Computed values

lanthanum zirconate pyrochlore was studied in DFT (PBE), where its length of lattice vector a equals 10.858 Å. When it is measured, a = 10.795 Å (powder XRD at ambient conditions). NaSi3BO8 (P-1) was studied in vdW-DF3-opt2, where its length of lattice vector a equals 6.838 Å, its b lattice parameter equals 7.195 Å, its cell parameter along the c axis equals 7.463 Å, its α equals 115.65 °, its interaxial angle β equals 100.64 ° and its unit cell angle ∠(a, b) equals 106.88 °. Experiment gives NaSi3BO8 (P-1) a = 7.839, b = 12.373, c = 6.807 Å (triclinic feldspar, B ordered in T1o, single crystal, 300 K, C-1 setting, single-crystal X-ray diffraction, on the paper's own axes).